C8H9NO3 (P21): theory against experiment

Volume: calculated: r²SCAN+rVV10 8.99 Å³/atom | lab: 9.57 Å³/atom (193 K, diffraction)